According to DSH, an antimony atom occupying a titanium lattice site (SbTi) in Cs2TiF6 in Fm-3m (1 in 4) has a calculated largest spacing between adjacent energy levels near the Fermi level of 5.993 eV, a calculated highest occupied to lowest unoccupied eigenvalue gap of 4.613 eV, a total spin moment ms of the cell of 1 μ_B and a largest local magnetic moment (spin contribution) of 0.239 μ_B.

At the MS0 level, a scandium atom occupying an indium lattice site (ScIn) in beta-InSe in P6_3/mmc (1 in 16) shows a calculated largest spacing between adjacent energy levels near the Fermi level of 0.874 eV and a calculated highest occupied to lowest unoccupied eigenvalue gap of 0.874 eV. As measured, undoped InSe (P63/mmc) has a band gap of 1.27 eV (300 K, optical absorption).

At the DFT (r2SCAN) level, a neutral lithium interstitial defect (Li(i)) in NaLaTi2O6 in Pmn2_1 (40-atom cell) shows a calculated largest spacing between adjacent energy levels near the Fermi level of 2.687 eV and a calculated highest occupied to lowest unoccupied eigenvalue gap of 0.000 eV.

According to hybrid DFT (HSE06), Ga substituting for In (next to 2 P and 2 S) in CuIn3P2S2 in P-4m2 (1 in 12) has a calculated largest spacing between adjacent energy levels near the Fermi level of 1.099 eV and a calculated highest occupied to lowest unoccupied eigenvalue gap of 1.099 eV.

At the hybrid DFT (HSE06) level, an antimony atom occupying a lead lattice site (SbPb) (site 2 of 3) in Pb4S3Te in Cm (12.5% Sb) shows a calculated largest spacing between adjacent energy levels near the Fermi level of 0.366 eV and a calculated highest occupied to lowest unoccupied eigenvalue gap of 0.000 eV.

At the hybrid DFT (HSE06) level, HfV2O6 in C2/m shows a calculated largest spacing between adjacent energy levels near the Fermi level of 2.784 eV, a calculated highest occupied to lowest unoccupied eigenvalue gap of 2.784 eV and a largest local magnetic moment (spin contribution) of 0.790 μ_B.

At the hybrid DFT (HSE06) level, an antimony atom occupying a hafnium lattice site (SbHf) (site 1 of 2) in Pb3Hf2TiO9 in P3m1 (1 in 4) shows a calculated largest spacing between adjacent energy levels near the Fermi level of 2.404 eV, a calculated highest occupied to lowest unoccupied eigenvalue gap of 1.082 eV, a total spin moment ms of the cell of 1 μ_B and a largest local magnetic moment (spin contribution) of 0.358 μ_B.

At the DSH level, a silicon atom occupying a phosphorus lattice site (SiP) in BaMg2P2 in I4/mmm (1 in 18) shows a calculated largest spacing between adjacent energy levels near the Fermi level of 0.881 eV, a calculated highest occupied to lowest unoccupied eigenvalue gap of 0.881 eV, a total spin moment ms of the cell of 1 μ_B and a largest local magnetic moment (spin contribution) of 0.296 μ_B.

According to hybrid DFT (HSE06), SrCaMo2O8 in I-4m2 has a calculated largest spacing between adjacent energy levels near the Fermi level of 5.503 eV and a calculated highest occupied to lowest unoccupied eigenvalue gap of 5.503 eV.

At the RS-DDH level, a vanadium atom occupying a tungsten lattice site in WMoSe2Te2 in P-3m1 (1 in 6) shows a calculated largest spacing between adjacent energy levels near the Fermi level of 0.430 eV and a calculated highest occupied to lowest unoccupied eigenvalue gap of 0.000 eV.

At the hybrid DFT (HSE06) level, an aluminum atom occupying a boron lattice site (AlB) in Tl3BS3 in P2_1/m (1 in 4) shows a calculated largest spacing between adjacent energy levels near the Fermi level of 1.546 eV and a calculated highest occupied to lowest unoccupied eigenvalue gap of 1.546 eV.

At the hybrid DFT (HSE06) level, a zinc atom occupying a bismuth lattice site (ZnBi) (site 3 of 4) in Bi4Ta2O11 in P-1 (1 in 8) shows a calculated largest spacing between adjacent energy levels near the Fermi level of 2.635 eV, a calculated highest occupied to lowest unoccupied eigenvalue gap of 0.907 eV, a total spin moment ms of the cell of 1 μ_B and a largest local magnetic moment (spin contribution) of 0.165 μ_B.